First-principles data

| Crystal | Symmetry | System | Functional | Result | expt. |
|---|---|---|---|---|---|
| Cd4MgTe5 | R3m | - | AM05 | average electron effective mass 0.08 mₑ | - |
| anti-rutile dititanium nitride | - | -1% biaxial strain in the (001) plane | DFT (PBE) | perpendicular strain ε⊥ along the (001) normal 0.503 % | - |
| Li3SbTe3S | R3m | - | GW (G0W0@PBEsol) | theoretical bandgap energy 1.3 eV | - |
| NaLuTi2O6 | Amm2 | at 5 GPa | DFT (PBE) | theoretical bandgap energy 2.4 eV | - |
| rhombohedral Fe1 Ni2 Pd1 | R3m | -3% uniaxial strain along [0001], other dimensions held | WC | theoretical bandgap energy 0.0 eV | - |
| trigonal V1 Y1 Zr2 | P3m1 | on the lattice of YHfZr2 | DFT-LDA | density of states N(E) averaged over approximately EF ± 0.4 eV 1.486 states/eV per atom; spin polarization P close to the Fermi level 6.21 %; largest single-site spin moment (m_max) 1.359 μB | - |
| trigonal ordered AlTe0.25Se0.25S0.5 | P3m1 | +1% biaxial strain in the (0001) plane | DFT (PBE) | theoretical Eg^dir 1.241 eV | - |
| trigonal ordered CuAl0.25Ga0.75O2 | P-3m1 | - | DFT (PBEsol) | average electron effective mass 0.55 mₑ | - |
| rhombohedral Ag1 Ga1 S1 Se1 | R3m | - | r2SCAN+D3(BJ) | theoretical bandgap energy 0.0 eV | Ag1 Ga1 S1 Se1 (alloy, I-42d): band gap 2.33 eV (nanostructure, UV-vis absorption edge extrapolation) |
| C15 ScIr2 | Fd-3m | - | r2SCAN meta-GGA | Poisson's ratio (Hill) 0.302; longitudinal wave velocity of the polycrystalline aggregate 5.146 km s⁻¹; speed of sound (shear waves, polycrystal) 2.739 km s⁻¹; θD from elastic constants 357.1 K | - |
| MgPt3N3F3 | Pm | - | DFT (PBE) | theoretical bandgap energy 0.0 eV | - |
| orthorhombic C1 O8 Si3 | Cmmm | - | WC | directional harmonic mean hole mass ⟨1/mh*⟩⁻¹ 1.449 mₑ | - |